Computed values

Formula & Space group & Method & Remark & Result & observed \\
\hline
CsCl-type ScRu & - & BLYP & - & formation energy -0.65 eV/atom & formation enthalpy = -89 kJ/mol (powder, direct synthesis calorimetry) \\
Cu & - & SCAN & - & elastic constant C33 200 GPa; elastic constant C44 91.9 GPa; elastic constant C66 91.9 GPa & C44 = 75.3 GPa (cubic, single crystal, 298 K, adiabatic), C66 = 75.2 GPa (single crystal) \\
USi$_3$ & Pm$\bar{3}$m, No. 221 & rev-vdW-DF2 & - & magnetic moment 0.00 μB/atom & - \\
1T-TiSe2 & P-3m1 & r2SCAN+D3 & - & formation energy -1.29 eV/atom & - \\
chalcopyrite ZnSiP2 & I-42d & MS2 & - & isotropic shear modulus 59.9 GPa; isotropic Young's modulus 149 GPa; isotropic Poisson's ratio 0.245; elastic constant C11 152 GPa; elastic constant C12 66.8 GPa; elastic constant C13 72.0 GPa & - \\
AlB2-type CrB$_2$ & - & LDA & in its own antiferromagnetic order & magnetic moment 0.00 μB/atom & - \\
α-Cr & - & revPBE & - & bulk modulus 151 GPa & bulk modulus = 160 GPa (298 K) \\
orthorhombic LuFeO$_3$ & Pnma, No. 62 & r2SCAN+rVV10 & - & volume 10.8 Å³/atom & volume = 10.94 Å³/atom (diffraction) \\